Q: What does PBE+D4 give for wurtzite indium(III) nitride (+1% uniaxial strain along [0001], other dimensions held)?
A: The strain energy per atom is 0.897 meV per atom and the uniaxial stress (+ tensile, − compressive) is 2.146 GPa.

In experiments on unstrained Ta2C (P-3m1), the resistivity is 49 μΩ cm (293 K).
Task: estimate the GGA-PBEsol result for alpha-tantalum hemicarbide (-2.4% biaxial strain in the (0001) plane).
Answer: lowest zone-center optical phonon frequency (negative if imaginary) 132.4 1/cm, basal-plane ρe-ph at 300 K 13.98 μΩ cm, phonon contribution to the c-axis resistivity at 300 K 13.19 μΩ cm, electron-phonon coupling constant λ 0.173 and mean free path le of conduction electrons at 300 K 19.00 nm

As measured, unstrained ZnS (P63mc) has an electron mass of 0.28 m_e (experimental value quoted from Madelung's 1992 compilation).
Q: What does r2SCAN meta-GGA give for wurtzite zinc(II) sulfide (-2% biaxial strain in the (11-20) plane)?
A: The conduction-band effective mass is 0.21 m_e.

Experiment gives Zr (P63/mmc) a bulk modulus of 95.3 GPa (hcp, 298 K, self-consistent average of single-crystal elastic constants).
Task: estimate the GGA-PBEsol result for α-zirconium.
Answer: bulk modulus K 99 GPa

In the lab, NaYS2 (R-3m) at ambient pressure shows a highest zone-centre phonon of 279 cm⁻¹ (powder, Raman).
Task: estimate the PET-OMAD-S (machine-learned potential) result for NaYS2 (R-3m) (at 0.5 GPa) (remark: without LO-TO splitting).
Answer: top zone-centre optical mode 286 1/cm

Q: What does PET-OMat-S (machine-learned potential) give for AlCuTi (I4mm, #107)?
A: The V/N is 14.6 Å³/atom.

Q: What does AM05 give for scandium tribromide (Pm-3m, #221) (remark: doubtful)?
A: The conduction-band effective mass is 0.66 m_e.

Measurements on CsCl (Pm-3m) find a band gap of 8.0 eV.
Q: What does GGA-PBE give for beta-cesium chloride?
A: The calculated bandgap is 4.85 eV.

Task: estimate the GGA-PBEsol result for C4HfTa3 (P4/mmm, #123) (remark: without LO-TO splitting).
Answer: top zone-centre optical mode 643 1/cm

Task: estimate the SevenNet-0 (machine-learned potential) result for WTiC2 (P-6m2).
Answer: formation energy per atom -0.35 eV atom⁻¹

Q: What does GGA-PBE give for RuWMo2 (Fm-3m)?
A: The DOS near EF (about ±0.2 eV) is 1.305 states/eV per atom and the average Fermi velocity is 3.821 10⁵ m/s.

Experiment gives unstrained Li3Sb (β, Fm-3m) a band gap of 1.25 eV.
Q: What does PBEsol+D3(BJ) give for cubic lithium antimonide (-0.75% uniaxial strain along [111])?
A: The calculated bandgap is 0.74 eV.

Task: estimate the PET-OMat-S (machine-learned potential) result for CN2Nb2Zr (P3m1, #156) (remark: without LO-TO splitting).
Answer: top zone-centre optical mode 585 1/cm

Q: What does GGA-PBEsol give for FeSbV (F-43m, #216) (remark: without LO-TO splitting)?
A: The top zone-centre optical mode is 283 1/cm.

In the lab, Si (Fd-3m) shows a volume of 20.02 Å³/atom (298 K, diffraction).
Task: estimate the PET-OMAD-S (machine-learned potential) result for 2H-silicon.
Answer: V/N 20.0 Å³/atom

Experimentally, Al0.5In0.5N (alloy, wurtzite, P63mc) has an optical gap of 2.56 eV (film, sputtered on sapphire, degenerate n-type 10^20-10^21 cm-3, Burstein-Moss shifted).
Q: What does GGA-PBEsol give for AlInN2 (R3m, #160) (-1.6% biaxial strain in the (0001) plane)?
A: The calculated minimum vertical band gap is 0.759 eV.